First-principles data

TiHfSi4 (space group Amm2, no. 38) (uniaxial strain ∥ [100]: +2.4%) was studied in DFT (LDA), where its density of states within about 0.2 eV of the Fermi level equals 0.244 states/eV per atom.
Within DFT-PBE, IrSr2O4 (space group I4/mmm, no. 139) (in the Sr2HfO4 lattice) is found to have a density of states within about 0.2 eV of the Fermi level of 0.584 states/eV per atom, a spin polarisation near the Fermi level of -25.35 % and a largest spin moment on one atom of 0.535 μB. Experiment gives unstrained IrSr2O4 (tetragonal layered perovskite, I41/acd) an ordered moment of 0.208 μB (single crystal, for Ir, 4 K, single-crystal neutron diffraction).
Within DFT-PBE, TaSi4C5 (space group P3m1, no. 156) is found to have a density of states within about 0.2 eV of the Fermi level of 0.276 states/eV per atom.
Within PBE+D3(BJ), SnTe (space group R-3m, no. 166) (in the PtTe lattice) (remark: doubtful) is found to have a density of states within about 0.2 eV of the Fermi level of 0.200 states/eV per atom.
AuSn (space group P63/mmc) (on the lattice of PtSn) was studied in DFT-PBE, where its density of states within about 0.2 eV of the Fermi level equals 0.312 states/eV per atom and its mean Fermi velocity equals 11.30 10⁵ m/s.
TaAlS4 (space group Cmmm, no. 65) was studied in DFT-r2SCAN, where its density of states within about 0.2 eV of the Fermi level equals 0.138 states/eV per atom.
PtNi (space group P-6m2, no. 187) was studied in DFT (LDA), where its density of states within about 0.2 eV of the Fermi level equals 1.697 states/eV per atom, its mean Fermi velocity equals 2.433 10⁵ m/s, its spin polarisation near the Fermi level equals -70.73 % and its largest spin moment on one atom equals 0.756 μB. Experimentally, Ni0.5Pt0.5 (alloy, Fm-3m) has an ordered moment of 0.28 μB (for Ni, magnetic diffuse neutron scattering).
Within DFT-PBEsol, L12 Ag3Mg (+1.5% (001) biaxial strain) is found to have a density of states within about 0.2 eV of the Fermi level of 0.289 states/eV per atom, a mean Fermi velocity of 12.14 10⁵ m/s and a mean in-plane stress, positive in tension of 1.434 GPa.
MoW2Si6 (space group C2/m, no. 12) ((001) plane strained biaxially by -4.5%, remaining dimensions unchanged) was studied in DFT-PBEsol, where its density of states within about 0.2 eV of the Fermi level equals 0.091 states/eV per atom.
YB2 (space group P6/mmm, no. 191) (in the ScB2 lattice) was studied in WC, where its density of states within about 0.2 eV of the Fermi level equals 0.407 states/eV per atom and its mean Fermi velocity equals 5.347 10⁵ m/s.
ZrNbBa2O6 (space group P4/mmm, no. 123) was studied in DFT-r2SCAN, where its density of states within about 0.2 eV of the Fermi level equals 0.234 states/eV per atom, its shear modulus (Hill average) equals 97.05 GPa, its Young's modulus (Hill average) equals 245.2 GPa, its elastic constant C11 equals 332.7 GPa, its elastic constant C12 equals 90.87 GPa and its elastic constant C13 equals 95.13 GPa.
Within DFT-r2SCAN, CdSbSnBr (space group Pmmn, no. 59) (uniaxial strain ∥ [010]: -1.5%) is found to have a density of states within about 0.2 eV of the Fermi level of 0.241 states/eV per atom.
Within DFT-PBE, IrRhNiAl3 (space group P3m1) is found to have a density of states within about 0.2 eV of the Fermi level of 0.532 states/eV per atom.
Within revTPSS, Mo2CSi (space group R-3m, no. 166) is found to have a density of states within about 0.2 eV of the Fermi level of 0.772 states/eV per atom and a mean Fermi velocity of 3.924 10⁵ m/s.
CoRuSi4 (space group R-3m, no. 166) was studied in SCAN, where its density of states within about 0.2 eV of the Fermi level equals 0.319 states/eV per atom.
Within DFT-r2SCAN, V2CN (space group P4/mmm, no. 123) is found to have a density of states within about 0.2 eV of the Fermi level of 0.643 states/eV per atom and a mean Fermi velocity of 4.674 10⁵ m/s.
Mo2Fe (space group Fmmm) (+3% uniaxial strain along [001]) was studied in vdW-DF-C09, where its density of states within about 0.2 eV of the Fermi level equals 0.685 states/eV per atom, its mean Fermi velocity equals 5.284 10⁵ m/s, its spin polarisation near the Fermi level equals 8.41 % and its largest spin moment on one atom equals 2.290 μB.
TiWSi2 (space group P-6m2, no. 187) was studied in DFT-r2SCAN, where its density of states within about 0.2 eV of the Fermi level equals 0.439 states/eV per atom and its mean Fermi velocity equals 4.639 10⁵ m/s.
Sn5C4Ge (space group R3m, no. 160) was studied in SCAN, where its density of states within about 0.2 eV of the Fermi level equals 0.292 states/eV per atom.
TaGe (space group F-43m, no. 216) was studied in DFT-PBE, where its density of states within about 0.2 eV of the Fermi level equals 0.857 states/eV per atom and its mean Fermi velocity equals 3.647 10⁵ m/s.
FeCo3 (space group Pm-3m, no. 221) was studied in DFT-PBEsol (remark: doubtful), where its density of states within about 0.2 eV of the Fermi level equals 1.116 states/eV per atom and its spin polarisation near the Fermi level equals -53.71 %.
AlGaB2N4 (space group P3m1, no. 156) (at p = 8 GPa) was studied in PBE+D3(BJ), where its density of states within about 0.2 eV of the Fermi level equals 0.368 states/eV per atom.
Within DFT-PBE, SnMnO3 (space group R3c, no. 161) (-4.5% (0001) biaxial strain) (remark: doubtful) is found to have a density of states within about 0.2 eV of the Fermi level of 0.135 states/eV per atom.
Within vdW-DF, Ge2Ni2O5 (space group P-3m1) is found to have a density of states within about 0.2 eV of the Fermi level of 0.773 states/eV per atom, a spin polarisation near the Fermi level of -37.60 % and a largest spin moment on one atom of 1.075 μB.